Crystal  Space group  Functional  Remark  V/N [Å³ per atom]  experimental value
Ba1 Cu1 F1 Te1  #129  vdW-DF3-opt2  -  23  -
B2 ScRu  #221  revPBE+D3  -  16  volume 16.43 Å³/atom (diffraction)
Ti2GeC MAX phase  -  MS2  -  13  -
C15 HoRh2  -  B3LYP  -  18  volume 17.06 Å³/atom (diffraction)
cubic perovskite BaIrO3  -  AM05  -  13  volume 13.79 Å³/atom (diffraction)
yttrium boride (YB4)  #127  vdW-DF-cx  -  10  volume 10.16 Å³/atom (diffraction)
rhenium boride (Re3B)  #63  HSE06+D3  -  12  volume 12.21 Å³/atom (diffraction)
skutterudite RhAs3  -  PBE0  -  19  volume 18.86 Å³/atom (diffraction)
PbBi2S4  Pnma  r²SCAN+D4  -  25  volume 25.19 Å³/atom (diffraction)
titanite-type CaSi2O5  -  HSE06+D3  -  10  volume 10.00 Å³/atom (diffraction)
MnNi intermetallic  #123  PET-OMat (a learned potential that was trained on PBE), at its own relaxed structure and not DFT's  in space group Pm-3m  12  volume 11.89 Å³/atom (diffraction)
β-Ga2Se3  Cc  DFT (LDA)  -  23  volume 24.56 Å³/atom (diffraction)
bromargyrite (AgBr)  -  PBE0  -  25  volume 24.04 Å³/atom (diffraction)
wurtzite CuH  -  vdW-DF-cx  -  8  volume 8.36 Å³/atom (diffraction)
zinc indium sulfide (Zn2In2S5)  #160  DFT (LDA)  -  21  volume 22.00 Å³/atom (diffraction)
Cu3Au-type HfRh3  -  BLYP  -  16  volume 14.96 Å³/atom (diffraction)
potassium molybdenum oxide (K3Mo10O30)  #12  PBE+U  -  15  volume 14.08 Å³/atom (diffraction)
skutterudite CeRu4P12  -  r²SCAN+D3  -  15  -
Na2Ti6O13  C2/m  PBE0  -  12  volume 12.20 Å³/atom (diffraction)
lakargiite (CaZrO3)  -  r²SCANh  -  13  volume 12.87 Å³/atom (diffraction)
orthorhombic KClO4  -  r²SCAN+D4  -  15  volume 14.80 Å³/atom (120 K, diffraction)
rhenium silicide (Re4Si7)  #8  vdW-DF3-opt2  -  14  -
wolframite InTaO4  -  PBEsol, at 300 K with vibrations, on the crystal relaxed again in that  -  12  volume 11.98 Å³/atom (diffraction)
HgSO4  Pmn21  DFT-r2SCAN  -  13  volume 12.59 Å³/atom (diffraction)